DFT results

Calculations on orthorhombic GeSnO4(010) surface in No. 65 (slab thickness = 13.3 Å) with LDA yield an ionization potential of 7.77 eV.
Calculations on a neutral vacant germanium site (Vac(Ge)) in hexagonal W5Ge3 in No. 193 (Ge-rich limit, 32-atom supercell) with PET-OMAD-S (machine-learned potential) yield a formation energy of 1.54 eV.
Calculations on an ultrathin sheet of hexagonal boron arsenide in No. 187 (3 ML) with rev-vdW-DF2 yield a calculated smallest direct gap of 0.802 eV. Measurements on bulk BAs (zinc blende, F-43m) find a smallest direct gap of 4.12 eV (300 K, spectroscopic ellipsometry).
Calculations on the (0001) surface of Sr3CrN3 in P63/m (13.1 Å film) with r²SCAN (remark: doubtful) yield a density of states within about 0.2 eV of the Fermi level of 0.197 states/eV per atom.
Calculations on a substitutional magnesium impurity at the silicon site (Mg(Si)) (next to 1 Ge and 3 Si) in trigonal GeSi3 in No. 156 (on 1 of 27 sublattice sites) with PBEsol (remark: doubtful) yield a substitution energy of 1.70 eV.
Calculations on orthorhombic TiWO5(100) surface in No. 31 (slab thickness = 3.8 Å) with vdW-DF-C09 yield an electron affinity of 4.15 eV.
With BLYP, we obtain for a neutral hafnium-on-vanadium antisite defect (Hf(V)) in orthorhombic HfVO4 in No. 65 (simulation box of 24 atoms) a density of states within about 0.4 eV of the Fermi level of 0.318 states/eV per atom, a spin polarisation near the Fermi level of 99.15 %, a net spin moment of the cell of 2.999 μB and a largest spin moment on one atom of 1.200 μB.
With PBEsol, we obtain for a neutral Cl vacancy in a sheet of AlCl3 (32-atom cell) a net spin moment of the cell of 1 μB and a largest spin moment on one atom of 0.087 μB.